cubic SrSnO3 (Pm-3m), (111) plane strained biaxially by +3% by r2SCAN meta-GGA => directionally averaged hole effective mass (harmonic mean) 1.154 m_e, ΔE vs. the undeformed cell 22.26 meV atom⁻¹, avg. in-plane stress (+ = tension) 8.825 GPa
Pd7Pb (Fm-3m) by HSE06 hybrid DFT => mean density of states in a window of roughly ±0.2 eV centred on E_F 0.782 states/eV per atom
LaYGeN2O2 (P3m1) by DFT (PBEsol) => electron band mass 0.53 m_e
ordered Cd0.75Zn0.25S0.25Se0.75 (P3m1), +0.75% [1-100] uniaxial strain by MACE-MPA-0 (machine-learned potential) => ΔE vs. the undeformed cell 0.173 meV atom⁻¹, uniaxial tensile stress (negative in compression) 0.272 GPa
Ni5Al3 (P3m1), spin-polarized, FM by HSE06 hybrid DFT => net magnetic moment μ 0.26 μ_B/atom
Au5SnSb (P4/mmm) by SevenNet-0 (machine-learned potential) => G_VRH 4.51 GPa, Hill-averaged Young's modulus 13.31 GPa, C11 100.3 GPa, C12 78.35 GPa, C13 80.06 GPa, C33 99.49 GPa
HfCr3C2N2 (C2/m) by DFT-LDA => mean density of states in a window of roughly ±0.2 eV centred on E_F 0.441 states/eV per atom
Au2AgCu2Ga2 (C2/m) by r2SCAN+SOC => theoretical band gap 0.00 eV
C9H7N3OTe (P-1) by r2SCAN+D3(BJ) => electron band mass 3.29 m_e
YbMn2Ge2 (I4/mmm), (001) plane strained biaxially by +0.8% by PET-OMat-S (machine-learned potential) (remark: not the ground state) => volume per atom 16.5 Å³ per atom; vs expt.: unstrained YbMn2Ge2 (I4/mmm): volume 17.89 Å³/atom (diffraction)
NbRu2Al (Pm-3m) by HSE06 hybrid DFT (remark: doubtful: it includes the strain energy of another functional's geometry) => ΔH_f -0.84 eV per atom
Mg4Zr4NiPd7 (Cm) by optPBE-vdW (remark: doubtful: it includes the strain energy of another functional's geometry) => ΔH_f -0.62 eV per atom
MgNi5Sn (P4/mmm) by HSE06 hybrid DFT => mean density of states in a window of roughly ±0.2 eV centred on E_F 0.557 states/eV per atom, G_VRH 52.97 GPa, Hill-averaged Young's modulus 141.0 GPa, C11 164.3 GPa, C12 125.0 GPa, C13 116.7 GPa
Rb2Ag2HfO4 (C222) by DFT (PBEsol) => electron band mass 0.41 m_e
LaPt4CuGa2 (C2/m) by SevenNet-l3i5 (machine-learned potential) => bulk modulus 136 GPa
Ag2Zn2AlGaSe6 (P1), -4.5% uniaxial strain along [010], other dimensions held by HSE06 hybrid DFT => theoretical E_g (direct) 1.485 eV, directionally averaged hole effective mass (harmonic mean) 0.771 m_e, ΔE vs. the undeformed cell 15.52 meV atom⁻¹, uniaxial tensile stress (negative in compression) -4.605 GPa
NiPd7B4 (Cm), -0.8% [001] uniaxial strain by r2SCAN meta-GGA => unit-cell parameter a 9.359 angstrom, b 6.276 angstrom, lattice parameter c 6.775 angstrom, density 9.497 g/cm³, average nearest-neighbor distance ⟨d_NN⟩ 2.062 angstrom, smallest first-neighbour distance of nickel 1.983 angstrom
MnHfF6 (Fm-3m), ↑↑↓↓ spin order by r2SCAN meta-GGA => maximum local spin moment 4.535 μB
C12H36Cl12O6S6Tc3 (P-1), at 3 GPa by DFT-LDA (remark: doubtful) => directionally averaged hole effective mass (harmonic mean) 5.138 m_e
MnFeCo3Ni3 (Cmmm) by vdW-DF2 => net magnetic moment μ 1.49 μ_B/atom
Cu2GaFeO4 (P-6m2), +1.5% shear deformation between [1-100] and [0001] by DFT (PBEsol) => net magnetic moment μ 0.12 μ_B/atom
VAg2 (Immm) by DFT (PBEsol) (remark: not the ground state; doubtful) => bulk modulus 153 GPa
wurtzite HgTe (P6_3mc) by HSE12 => theoretical E_g (direct) 0.182 eV; vs expt.: HgTe (zincblende, F-43m): band gap 0.0 eV (298 K, zero-gap, direct)
GdOH (R-3m) by DFT (PBEsol) => directionally averaged hole effective mass (harmonic mean) 0.794 m_e